- Ru in Fm$\bar{3}$m: DFT (PBE) volume 13.9 Å³/atom; vs measured: Ru (P63/mmc): volume = 13.57 Å³/atom (diffraction)